Calculated properties

Crystal & Symmetry & System & Functional & Remark & Result & experiment \\
\hline
cubic Fe3Al & Fm-3m & biaxially strained by +1.2% in the (111) plane & r²SCAN+SOC & - & D(E) averaged from about 0.2 eV below to about 0.2 eV above EF 0.866 states/eV per atom; maximum local spin moment 2.635 μB; largest orbital moment magnitude on any atom 0.072 μB & unstrained Fe3Al (Fm-3m): ordered moment = 2.14 μB (for Fe, Fe I site) \\
rhombohedral PbBi2S4 & R-3m & - & r²SCAN+rVV10 & - & V/N 26.1 Å³ per atom & PbBi2S4 (Pnma): volume = 25.03 Å³/atom (diffraction) \\
orthorhombic Ta3TiW4 & Cmmm & - & r²SCAN & - & calculated bandgap energy 0.00 eV & - \\
rhombohedral KGeP & R3m & - & PBEsol & - & Debye temperature from elastic wave velocities 328.4 K & - \\
trigonal Al2BP2As & P3m1 & biaxially strained by +1% in the (0001) plane & PBEsol on HSE06 bands with spin–orbit coupling & - & electron mobility averaged over all directions at 300 K 432.8 cm²/(V s); mean mobility of electrons parallel to the strained plane at T = 300 K 425.7 cm²/(V s); μe at 300 K (⊥ strained plane) 447.0 cm²/(V s); hole mobility μh at 300 K (averaged over directions) 268.0 cm²/(V s); average hole drift mobility in the plane of strain at 300 K 370.5 cm²/(V s); hole drift mobility perpendicular to the plane of strain (T = 300 K) 63.03 cm²/(V s) & - \\
Ga3AlPAs3 & P3m1 & - & PBEsol & - & ΔEf -0.35 eV/atom & - \\
tetragonal Zr2Pt2GaSb & I-42d & under uniaxial strain of +2.4% in the [110] direction & PBEsol & without LO-TO splitting & highest optical phonon frequency at Γ 230 cm⁻¹ & - \\
HfZr2GeO8 & P-42m & - & PBEsol & - & static relative permittivity 21.0 & - \\
tetragonal CaLa2SnN & P4/mmm & - & r²SCAN & - & D(E) averaged from about 0.4 eV below to about 0.4 eV above EF 0.458 states/eV per atom & - \\
hexagonal Cs4Na2AsP & P-6m2 & - & r²SCAN+D3(BJ) & - & average electron effective mass 0.19 m_e & - \\
rhombohedral InPbSb2 & R-3m & - & PET-OMat-S (machine-learned potential) & - & elastic tensor component C44 25.52 GPa; ν_VRH 0.372; polycrystalline longitudinal sound velocity 3.053 km s⁻¹; transverse sound velocity vt of the polycrystalline aggregate 1.379 km s⁻¹; Debye temperature from elastic wave velocities 147.8 K & - \\
AgAlCl4 & I-4 & - & SG4 & - & ΔEf -1.12 eV/atom & - \\
orthorhombic ordered Sc0.5Ga0.5N & Amm2 & - & optB88-vdW & - & calculated bandgap energy 0.87 eV & - \\
orthorhombic VMoIrAu & Pmmm & - & HSEsol & without LO-TO splitting & highest optical phonon frequency at Γ 229 cm⁻¹ & - \\
tetragonal Rb2CrH5 & P4/mmm & - & HSE06 & not the ground state & maximum local spin moment 2.409 μB & - \\
tetragonal Al4GaNAs4 & I-4 & - & HSE06 & - & calculated Eg^dir 1.970 eV; hole effective mass (harmonic mean over directions) 0.717 m_e & - \\
Pd5CdAs & P4/mmm & on the lattice of Pd5InAs & r²SCAN & - & phonon-limited basal-plane resistivity at 300 K 9.187 μΩ-cm; phonon-limited resistivity along the c axis at 300 K 7.898 μΩ-cm; λ 0.172; electronic mean free path at T = 300 K 18.43 nm & - \\
tetragonal ordered Ni2Ge0.5Si0.5 & P4mm & - & r²SCAN & - & ΔEf -0.35 eV/atom & - \\
CdI2-type HfS2 & - & external pressure of 4 GPa & PET-OMat-S+D3(BJ) (machine-learned potential) & - & V/N 19.9 Å³ per atom & - \\
monoclinic HgZn2CdSSe3 & Cm & biaxially strained by -1.5% in the (001) plane & r²SCANh & - & calculated Eg^dir 1.306 eV & - \\
orthorhombic VCuPd2 & F222 & - & optB86b-vdW & - & magnetic moment 0.29 μB/atom & - \\
trigonal Cd3Se2Te & P3m1 & - & optPBE-vdW & without LO-TO splitting & highest optical phonon frequency at Γ 178 cm⁻¹ & - \\
zinc-blende SrO & - & - & PET-OMat-S+D3(BJ) (machine-learned potential) & without LO-TO splitting & highest optical phonon frequency at Γ 326 cm⁻¹ & SrO (Fm-3m): highest zone-centre phonon = 224 cm⁻¹ \\
monoclinic In2AlGaP3As & Cm & biaxially strained by +0.5% in the (010) plane & GFN1-xTB (tight binding) & - & strain energy per atom 0.422 meV per atom; average in-plane stress (σxx + σyy)/2 (tensile > 0) 0.586 GPa & - \\
tetragonal Sr4SbBiO & I4mm & - & PET-MAD-S 1.6 (machine-learned potential) & without LO-TO splitting & highest optical phonon frequency at Γ 289 cm⁻¹ & - \\
hexagonal ordered Ga0.5Al0.5Te & P-6m2 & - & LDA & doubtful & ε∞ (isotropic average) 9.513; directionally averaged long-wavelength refractive index 3.084 & - \\
rhombohedral In3Al2Sb2As3 & R3m & +2% strain along the [1-100] axis, no transverse cell relaxation & r²SCAN & without LO-TO splitting & highest optical phonon frequency at Γ 352 cm⁻¹ & - \\
trigonal Ga3N2As & P3m1 & biaxially strained by +2% in the (10-10) plane & mBEEF & - & D(E) averaged from about 0.4 eV below to about 0.4 eV above EF 0.093 states/eV per atom & - \\
rhombohedral LiRhF6 & R-3 & - & BLYP & doubtful: it includes the strain energy of another functional's geometry & ΔEf -1.92 eV/atom & - \\
tetragonal HfZr2Cu & P4/mmm & biaxially strained by -0.8% in the (001) plane & r²SCAN & without LO-TO splitting & highest optical phonon frequency at Γ 178 cm⁻¹ & - \\
monoclinic Cu2CdSiS2Se2 & C2 & - & r²SCAN & - & average electron effective mass 0.16 m_e & - \\
trigonal BaInO6I & P312 & - & r²SCAN & - & calculated bandgap energy 2.99 eV & - \\